DFT results

NaScSn intermetallic in Pnma, orthorhombic by r²SCAN -> net spin moment 0.00 μB per atom
neodymium iron osmium boride (Nd<sub>2</sub>FeOs<sub>3</sub>B<sub>4</sub>) in C2, monoclinic by GGA-PBE -> formation energy per atom -0.39 eV/atom
sodium titanium tantalum oxide (Na<sub>4</sub>Ti<sub>2</sub>Ta<sub>2</sub>O<sub>11</sub>) in R-3m, rhombohedral by r2SCAN+U -> theoretical min. direct gap 3.45 eV
Na2PdC2 in Immm by r²SCAN -> formation energy per atom 0.03 eV/atom
lutetium boride (LuB<sub>6</sub>) in Pm-3m, cubic by r²SCAN -> formation energy per atom -0.34 eV/atom
SnGeSi<sub>2</sub>S<sub>8</sub> in P-4, tetragonal by r2SCAN+rVV10 -> atomic volume 23.5 A^3/atom
AlRb<sub>3</sub>C<sub>8</sub>Cl<sub>6</sub> in P1, triclinic by r2SCAN+rVV10 -> theoretical energy gap 0.00 eV
ScRu2C2 in Pbcm by r²SCAN -> theoretical energy gap 0.00 eV
Li<sub>5</sub>CSe<sub>2</sub> in C2/m, monoclinic by GGA-PBEsol -> crystallographic density D<sub>x</sub> 2.64 g/cm³
CrTiO3 in R3c by HSE -> theoretical energy gap 1.92 eV
TiSiSe<sub>3</sub> in R-3, rhombohedral by HSE06+D3 -> formation energy per atom -0.93 eV/atom
cubic MnZrF6 in Fm-3m, temperature: 300 by PET-OMat, anharmonic (SCPH) (on a structure that the potential relaxed and DFT didn't) -> static frequency of the softest supercell mode at room temperature from SCPH with an MLIP 34 cm⁻¹, static ω of the softest cell-doubling phonon (T = 300 K, SCPH, ML potential) 34 cm⁻¹, anharmonicity metric σ<sub>A</sub> (MLFF-based SCPH, T = 300 K) 0.29, F<sub>vib</sub>(300 K, SCPH, MLIP) 1.1 meV/atom, SCPH stabilisation temperature with a machine-learned force field 0.0 K
RbUF4 in P21/m by r²SCAN -> crystallographic density D<sub>x</sub> 6.58 g/cm³, formation energy ΔE<sub>cp</sub> relative to the most competing phases 19 meV/atom, cohesion energy 5.28 eV/atom
rubidium potassium chloride RbK3Cl5 in C2/m by r²SCAN -> crystallographic density D<sub>x</sub> 1.92 g/cm³, formation energy ΔE<sub>cp</sub> relative to the most competing phases 31 meV/atom, cohesion energy 3.07 eV/atom
RbCeTe2 in R-3m by GGA-PBE -> net spin moment 0.25 μB per atom
Cs<sub>2</sub>As<sub>4</sub>O<sub>7</sub> in C2, monoclinic by the learned potential PET-MAD, at its own relaxed structure and not DFT's -> volume from machine-learning force field relaxation without DFT refinement 21.21 A^3/atom, formation energy of the structure optimised solely with a machine-learnt potential -1.464 eV/atom, energy above hull (E<sub>hull</sub>) from relaxation with only a machine learning interatomic potential 38 meV/atom
tetragonal GeO<sub>2</sub> by GGA-PBE -> atomic volume 9.8 A^3/atom; vs measured: volume 9.21 Å³/atom (diffraction)
PdBiO<sub>2</sub>Cl in I4mm, tetragonal by r2SCAN+rVV10 -> crystallographic density D<sub>x</sub> 7.78 g/cm³, cohesion energy 3.73 eV/atom
lanthanum iron oxide (LaFeO<sub>3</sub>) in P31c, trigonal by r2SCAN+U -> atomic volume 12.8 A^3/atom; vs measured: LaFeO3 (Pnma): volume 12.10 Å³/atom (50 K, diffraction)
MgSb2Br2 in R-3m by HSE -> theoretical min. direct gap 2.01 eV
lithium indium tin silicide (Li<sub>3</sub>In<sub>3</sub>Sn<sub>2</sub>Si) in Cc, monoclinic by r²SCAN -> formation energy per atom -0.26 eV/atom
Ta<sub>4</sub>B<sub>2</sub>N<sub>3</sub> in P-6m2, hexagonal by GGA-PBE -> formation energy per atom -0.92 eV/atom
tantalum iridium boride (TaIr<sub>2</sub>B<sub>2</sub>) in Cc, monoclinic by GGA-PBE -> formation energy per atom -0.50 eV/atom
RbTaReO6 in Imma by r2SCAN+rVV10 -> net spin moment 0.11 μB per atom
CsMgCl3 in P63/mmc by GW (G0W0@r2SCAN) -> theoretical energy gap 8.62 eV; vs measured: band gap 8.5 eV
FeIr intermetallic in Pm-3m, cubic by r²SCAN -> largest local moment 3.35 μB, magnetisation μ<sub>0M</sub> 0.00 T, spin polarization ratio at the Fermi energy (absolute value) 0.0 %, energy advantage of parallel spin alignment over the best alternative arrangement -138.2 meV per magnetic atom
sodium zinc manganese oxide (Na<sub>3</sub>ZnMnO<sub>5</sub>) in P2<sub>1</sub>, monoclinic by r²SCAN (remark: the magnetic order is undecided) -> largest local moment 1.47 μB, magnetisation μ<sub>0M</sub> 0.00 T, energy advantage of parallel spin alignment over the best alternative arrangement 0.0 meV per magnetic atom
Mn2TiNbO6 in R3 by r²SCAN -> crystallographic density D<sub>x</sub> 5.19 g/cm³, cohesion energy 6.05 eV/atom, density of states at the Fermi level 0.36 per eV per atom
P<sub>3</sub>O<sub>2</sub>Cl<sub>2</sub>F<sub>9</sub> in P1, triclinic by r2SCAN+D4 -> formation energy per atom -2.42 eV/atom
Cs2HgGePo4 in I-42m by HSE -> theoretical energy gap 0.73 eV
rubidium molybdenum oxide (Rb<sub>2</sub>MoO<sub>4</sub>) in Pnma, orthorhombic by r2SCAN+rVV10 -> atomic volume 19.7 A^3/atom; vs measured: Rb2MoO4 (C2/m): volume 20.24 Å³/atom (diffraction)
nickel boride (NiB) in Pnma, orthorhombic by GGA-PBE -> bulk modulus B<sub>0</sub> 256 GPa